In2TeS (R-3m) by DFT (PBEsol) -> volume 25.1 A^3/atom
ZrWTi2C4 (#166) by DFT (PBEsol) -> volume 10.7 A^3/atom
Cd2ZnTe3 (#119) by r2SCAN meta-GGA -> volume 33.0 A^3/atom
sodium lanthanum titanate (NaLaTi2O6) (#121), (100) biaxial strain, ε = -2.4% by DFT (PBEsol) -> volume 11.1 A^3/atom
Al3P2As (#164) by GFN1-xTB (tight binding) -> volume 17.0 A^3/atom
Co2Ni2Si7Ge (Fmm2) by r2SCAN meta-GGA -> volume 12.9 A^3/atom
CoSi2 (P6/mmm), at 4 GPa by DFT (PBEsol) -> volume 11.9 A^3/atom [measured: CoSi2 (Fm-3m) at ambient pressure: volume = 12.87 Å³/atom (diffraction)]
rock salt silver chloride by PBE+D3(BJ) -> volume 21.1 A^3/atom [measured: volume = 21.33 Å³/atom (diffraction)]
HfZrN (#65), under 16 GPa by DFT (PBEsol) -> volume 14.4 A^3/atom
ScNiO3 (P4mm) by DFT-LDA -> volume 10.0 A^3/atom
Be2Zn2STe3 (#8) by PET-OMAD-S (machine-learned potential) -> volume 22.6 A^3/atom
MgSbSe3 (#148) by PET-OMAD-S+D3(BJ) (machine-learned potential) -> volume 24.0 A^3/atom
Tl2InGaSe4 (#121) by DFT (PBE) -> volume 28.8 A^3/atom
ZrP2S6 (#43) by DFT (PBEsol) -> volume 27.4 A^3/atom
orthorhombic tridymite (SiO2) (C2221), +3% uniaxial strain along [010] by revPBE+D3(BJ) -> volume 13.3 A^3/atom [measured: unstrained SiO2 (C2221): volume = 15.08 Å³/atom (diffraction)]
α-quartz GeO2 (P3121) by DFT-LDA -> volume 12.9 A^3/atom [measured: volume = 13.54 Å³/atom (298 K, diffraction)]
Ge2SSe (#31) by rev-vdW-DF2 -> volume 22.3 A^3/atom
GeSi5N8 (#166), under 3 GPa by DFT (PBEsol) -> volume 8.6 A^3/atom
In2Ga2SSe3 (#156) by MACE-MPA-0+D3(BJ) (machine-learned potential) -> volume 26.7 A^3/atom
La3Y3TaNbO14 (P1), -0.8% biaxial strain in the (001) plane by DFT (PBEsol) -> volume 13.6 A^3/atom
Ba2TiSnO6 (Pmm2) by rigid-ion Morse (force field) (remark: doubtful) -> volume 13.4 A^3/atom
boron suboxide (B6O) (#166), [0001] axis strained uniaxially by -1.5% by DFT (PBEsol) -> volume 7.2 A^3/atom [measured: unstrained B6O (R-3m): volume = 7.34 Å³/atom (diffraction)]
4H-silicon carbide (#186), (0001) biaxial strain, ε = -0.75% by GFN1-xTB (tight binding) -> volume 11.2 A^3/atom [measured: unstrained SiC (R3m): volume = 10.33 Å³/atom (diffraction)]
WMoN2 (#156), ordered, space group P3m1, 12% unlike pairs by DFT (PBE) -> volume 10.2 A^3/atom
HfZrNbN3 (#11) by revPBE -> volume 11.8 A^3/atom
FePI (#31), [010] axis strained uniaxially by -1% by revPBE -> volume 19.0 A^3/atom
GeSiCSn (#156) by PET-OMAD-S (machine-learned potential) -> volume 18.3 A^3/atom
TaNbW2 (#12), ordered, space group C2/m, 67% unlike pairs by DFT (PBE) -> volume 17.1 A^3/atom
hexagonal tungsten mononitride (#187), (0001) biaxial strain, ε = +1.6% by SevenNet-l3i5 (machine-learned potential) -> volume 10.6 A^3/atom [measured: unstrained WN (P-6m2): volume = 10.23 Å³/atom (diffraction)]
bcc vanadium by PW91 -> volume 13.5 A^3/atom [measured: volume = 13.86 Å³/atom (diffraction)]
cobalt rhodite (CoRh2O4) (#227) by MACE-MPA-0 (machine-learned potential) -> volume 11.4 A^3/atom
La2PtO4 (I4/mmm), at 2 GPa by DFT (PBE) -> volume 15.0 A^3/atom